1. Ru2VZr [P4/mmm, no. 123]: SCAN+rVV10 mean density of states in a window of roughly ±0.2 eV centred on E_F 1.091 states/eV per atom, avg. Fermi velocity v_F 2.464 10⁵ m/s
2. inverse Heusler GaCoFe2: revTPSS mean density of states in a window of roughly ±0.2 eV centred on E_F 0.822 states/eV per atom, avg. Fermi velocity v_F 2.686 10⁵ m/s, DOS spin polarization near E_F -37.86 %, maximum local spin moment 2.519 μ_B
3. fct PtCo, +2% uniaxial strain along [001]: DFT (PBEsol) mean density of states in a window of roughly ±0.2 eV centred on E_F 1.062 states/eV per atom, avg. Fermi velocity v_F 4.045 10⁵ m/s, DOS spin polarization near E_F -61.73 %, maximum local spin moment 1.874 μ_B, strain energy 3.814 meV atom⁻¹, uniaxial stress (+ tensile, − compressive) 4.715 GPa; vs expt.: PtCo (P4/mmm): ordered moment 1.7 μB (for Co, on a powder)
4. MgHf2N [Cmcm, no. 63]: optB86b-vdW mean density of states in a window of roughly ±0.2 eV centred on E_F 0.523 states/eV per atom